Computed values

GFN1-xTB (tight binding) predicts that WMoSe4 (space group P-6m2, hexagonal) (-1% biaxial strain parallel to (0001)) has a volume per atom of 19.0 Å^3/atom.
PBE+D3(BJ) predicts that SrSnPb2 (space group P4/mmm, tetragonal) (under 1.5 GPa pressure) has a volume per atom of 29.5 Å^3/atom.
DFT (PBEsol) gives FeCoPtNi (space group Pmmm) a volume per atom of 11.9 Å^3/atom.
PET-OMat-S+D3(BJ) (machine-learned potential) gives layered hexagonal ScN (wurtzite-type initial configuration) a volume per atom of 13.3 Å^3/atom. Measurements on ScN (Fm-3m) find a volume of 11.39 Å³/atom (diffraction).
EAM (force field) gives PdAu7 (space group Cmmm, orthorhombic) (-3% axial strain in the [100] direction) a volume per atom of 16.6 Å^3/atom.
PET-OMat-S (machine-learned potential) gives Sn4GeSi3 (space group R3m, rhombohedral) a volume per atom of 28.3 Å^3/atom.
PET-OMat-S (machine-learned potential) predicts that Ag2Ga2SeTe3 (space group Pmm2, orthorhombic) (under 4.5 GPa pressure) has a volume per atom of 22.6 Å^3/atom.
rigid-ion Morse (force field) predicts that Ba2TiSnO6 (space group Fm-3m, cubic) (under 4 GPa pressure) has a volume per atom of 13.1 Å^3/atom.
PW91 gives InAlP2 (space group P-4m2, tetragonal) (+0.5% biaxial strain parallel to (001)) a volume per atom of 23.5 Å^3/atom.
PBE+U predicts that Zn4BiVO8 (space group C2/m) has a volume per atom of 12.2 Å^3/atom.
GFN1-xTB (tight binding) gives GeSi4C5 (space group P3m1, trigonal) (+0.5% biaxial strain parallel to (0001)) a volume per atom of 11.6 Å^3/atom.
DFT-LDA gives NiSb (space group Fm-3m, cubic) a volume per atom of 17.0 Å^3/atom. Measurements on NiSb (P63/mmc) find a volume of 17.22 Å³/atom (diffraction).
DFT-LDA predicts that ZnGeO2 (space group P4/nmm, tetragonal) has a volume per atom of 12.7 Å^3/atom.
PBE+D3(BJ) predicts that CaPbPI (space group Pmm2, orthorhombic) has a volume per atom of 39.8 Å^3/atom.
SevenNet-0 (machine-learned potential) gives CoCu3 (space group Cmmm) (+2% uniaxial strain along [100]) a volume per atom of 11.7 Å^3/atom.
PET-OMat-S (machine-learned potential) predicts that MnFe2PdB2 (space group Cmm2, orthorhombic) (+3% biaxial strain parallel to (100)) has a volume per atom of 10.2 Å^3/atom.
DFT (PBEsol) predicts that CuCdS2 (space group C2/m, monoclinic) has a volume per atom of 18.5 Å^3/atom.
DFT (PBEsol) gives MgZn2CdO4 (space group Pm) a volume per atom of 12.9 Å^3/atom.
EAM (force field) predicts that WRe (space group Cmmm, orthorhombic) (under 16 GPa pressure) has a volume per atom of 14.3 Å^3/atom.
rVV10 predicts that 3R-MoSe2 has a volume per atom of 21.3 Å^3/atom.
PBE+D3(BJ) predicts that CdSbSnI (space group Pmmn, orthorhombic) (under 1.5 GPa pressure) has a volume per atom of 28.8 Å^3/atom.
SevenNet-l3i5 (machine-learned potential) predicts that CrFeB2 (space group I41md) (-1% uniaxial strain along [110]) has a volume per atom of 8.2 Å^3/atom.
DFT (PBE) predicts that CsCl-type RhIn has a volume per atom of 17.0 Å^3/atom. When it is measured, the volume is 16.32 Å³/atom (diffraction).
PBE+D4 gives CdZn3Se4 (space group Amm2, orthorhombic) a volume per atom of 25.7 Å^3/atom.